{"formula": "tetragonal HgI", "sg": "No. 139", "case": "(001) biaxial strain, ε = -1%", "xc": "r2SCAN+D3(BJ)", "cell volume per atom [Å3/atom]": 35.3, "experiment": "unstrained HgI (I4/mmm): volume 35.39 Å³/atom (diffraction)"}
{"formula": "tetragonal Pd2CuSn", "sg": "No. 123", "case": "P = 4 GPa", "xc": "SevenNet-l3i5 (machine-learned potential)", "cell volume per atom [Å3/atom]": 15.4}